PBE run on α-ThSi2-type lanthanum disilicide, substitutional Sr on the La site (Sr_La), 1 in every 10 substituted (remark: doubtful: it includes the strain energy of another functional's geometry) finished: substitution energy E_sub = 0.93 eV
r2SCAN run on ThGaSi (space group I-4m2), neutral antisite Si on the Ga sublattice (Si_Ga), 30-atom supercell finished: average outward displacement of the defect's nearest neighbors = -0.021 Å, maximum host-atom displacement = 0.058 Å
BLYP run on PbSiGe2 (space group Cm) (remark: doubtful: it includes the strain energy of another functional's geometry) finished: formation energy from the elements = 0.24 eV atom⁻¹
LDA run on Co4AlFe3 (space group Im-3m) finished: calculated bandgap = 0.00 eV
PBEsol run on MgLa2O4 (space group I4/mmm) finished: cell volume per atom = 13.3 Å^3/atom
PBEsol run on BaNbMnAs2 (space group I-4m2), (100) surface, 8.0 Å film (remark: doubtful) finished: electronic density of states near the Fermi level (within about 0.2 eV) = 0.444 states/eV per atom, spin polarization ratio near the Fermi energy = -52.88 %
PBE run on CsRb3H4 (space group Pm-3m) (remark: doubtful: it includes the strain energy of another functional's geometry) finished: mixing energy relative to RbH and CsH in the Fm-3m structure = 8.640 meV per atom
PBEsol run on C (carbon) (space group Fd-3m) finished: cell volume per atom = 5.6 Å^3/atom; vs measured: volume = 5.67 Å³/atom (313 K, diffraction)
HSE06@PBE run on CuPt-ordered Ga2PAs (11-20) (space group R3m), thickness t = 4.0 Å finished: calculated minimum direct energy gap = 2.606 eV; vs measured: GaP0.5As0.5 (alloy, F-43m): smallest direct gap = 2.04 eV (polycrystal, 1e+17 carriers per cm³, 300 K, electroreflectance)
HSE06@PBE run on Te8S (100) (space group C2), thickness t = 11.0 Å (remark: doubtful: the k-points may have missed a band edge, or a crossing of bands) finished: calculated bandgap = 1.29 eV
LDA run on HfSSe (space group P3m1), substitutional Te on the S site (Te_S) (site 3 of 3), 1 in every 12 substituted (remark: doubtful: it includes the strain energy of another functional's geometry) finished: substitution energy E_sub = 1.42 eV
PBE0 run on MgCoO2 (100) (space group Pmn21), thickness t = 4.9 Å (remark: not the ground state; doubtful) finished: conduction band minimum below the vacuum level = 2.17 eV
r2SCAN run on Al2GaP2As (11-20) (space group P3m1), thickness t = 7.8 Å finished: surface energy per unit area = 0.91 J/m²
r2SCAN+rVV10 run on B20 RuGe (space group P213) finished: calculated bandgap = 0.20 eV; vs measured: band gap = 0.15 eV (B20 cubic, ceramic, electrical resistivity)
PBEsol run on NaCu4SO3 (space group P3m1) finished: formation energy from the elements = -0.49 eV atom⁻¹
PBE run on β-AlGaO3 finished: calculated bandgap = 3.40 eV; vs measured: AlGaO3 (alloy, R-3c): band gap = 6.45 eV (film, XPS energy-loss onset)
PBE+D3 run on CdHgSTe (11-20) (space group R3m), thickness t = 4.4 Å finished: surface energy per unit area = 0.31 J/m²
PBEsol run on In2GaS3, sheet (remark: doubtful) finished: conduction band minimum below the vacuum level = 4.55 eV
rigid-ion Morse (force field) run on Fe2O3 (iron(III) oxide) (space group R-3c) finished: cell volume per atom = 9.5 Å^3/atom; vs measured: volume = 10.06 Å³/atom (diffraction)
HSEsol run on PbSnSeTe (11-20) (space group R3m), thickness t = 4.4 Å finished: conduction band minimum below the vacuum level = 3.41 eV
PBEsol+D3(BJ) run on alpha-quartz silicon dioxide (0001) (space group P3221), thickness t = 5.5 Å finished: calculated bandgap = 3.67 eV; vs measured: bulk SiO2 (P3121): band gap = 8.6 eV (XPS valence edge plus core-level electron energy loss onset)
PBE run on Ag2PbO2 (space group C2/c), Mg substituting for Ag (6-fold site), 12.5% Mg (remark: doubtful) finished: total spin magnetic moment of the cell = 0.103 Bohr magnetons, largest local spin magnetic moment μ_spin = 0.006 Bohr magnetons
optB86b-vdW run on Sn3Si2Ge (space group I-4m2) finished: electronic density of states near the Fermi level (within about 0.4 eV) = 0.115 states/eV per atom
BLYP run on MnCoSi (100) (space group Pnma), thickness t = 8.4 Å finished: calculated bandgap = 0.00 eV